DFT results

AlAs₃Cs₆ (No. 11) by r2SCAN+rVV10 -> main component V_zz of the EFG tensor at Al 4.73 ×10²¹ V/m², η_Q(Al) 0.12, Al quadrupolar coupling constant C_Q (absolute value) 16.8 MHz, max. NQR freq. (Al) 5.01 MHz
HfZrMnCo (P4mm) by r²SCAN -> formation energy from the elements -0.18 eV per atom
CsCl-type rubidium chloride by r2SCAN+rVV10 -> electron effective mass 0.38 m₀ [experimental value: RbCl (Fm-3m): electron mass = 1.03 m_e (polaron mass, cyclotron resonance)]
HfNi₂Pd (No. 123) by r²SCAN -> ε_1 at 633 nm 17, imaginary dielectric function ε_2(633 nm) 43
Cl₂CsCuF (No. 139) by r2SCAN+U+rVV10 -> nearest-neighbour Cu–F distance 1.82 Å, nearest-neighbour Cu–Cl distance 2.27 Å, nearest-neighbour Cs–Cl distance 3.47 Å
TiTeSe (C2/m) by r2SCAN+rVV10 -> computed band-gap energy 0.00 eV
CrRh5Pt6 (Immm) by r²SCAN -> mean Cr Bader volume 9.3 Å^3, mean Rh Bader volume 13.7 Å^3, mean Pt Bader volume 16.0 Å^3
dicopper chloride trihydroxide (No. 12) by r2SCAN+U -> cell volume per atom 10.5 Å³ per atom [experimental value: Cu2(OH)3Cl (P21/c): volume = 10.57 Å³/atom (diffraction)]
LaPd₂PtSi (No. 107) by r²SCAN -> formation energy from the elements -1.02 eV per atom
UOBr (R-3m) by r2SCAN+rVV10 -> dip position in the reflection spectrum 500 nm, dip reflectivity R_dip 9 %
Sc3Co2NiSn3 (P-62m) by r²SCAN -> cell volume per atom 17.5 Å³ per atom
ThS2Br2 (C2/m) by r2SCAN+rVV10 shifted to the HSE06 gap -> lowest photon energy with direct absorption coefficient α_dir ≥ 1 μm⁻¹ 3.73 eV, computed absorption onset relative to the band gap 0.66 eV, lowest photon energy with direct absorption coefficient α_dir ≥ 10 μm⁻¹ 4.37 eV, linear absorption coefficient (direct transitions, 589 nm) 0.00 per μm, theoretical maximum power conversion efficiency of a 0.5 μm thick solar cell from direct absorption 0.9 %
Sr₂NiCmO₆ (No. 225) by r2SCAN+U -> cell volume per atom 13.1 Å³ per atom
C16H15N3 (P-1) by HSE06 -> computed E_g (direct) 3.03 eV, bandgap calculated with spin–orbit coupling (SOC) 3.03 eV
SrSc4In5 (P4/mmm) by r²SCAN -> worst-axis resistivity scaling figure of merit ρ_0 × λ 75.3 ×10⁻¹⁶ Ω m²
AsPdPt₅ (No. 123) by r²SCAN -> Pd 4d partial density of states at the Fermi level per eV per Pd atom 0.63, Pt 5d partial density of states at the Fermi level per eV per Pt atom 0.76, As 4s partial density of states at the Fermi level per eV per As atom 0.11, As 4p partial density of states at the Fermi level per eV per As atom 0.20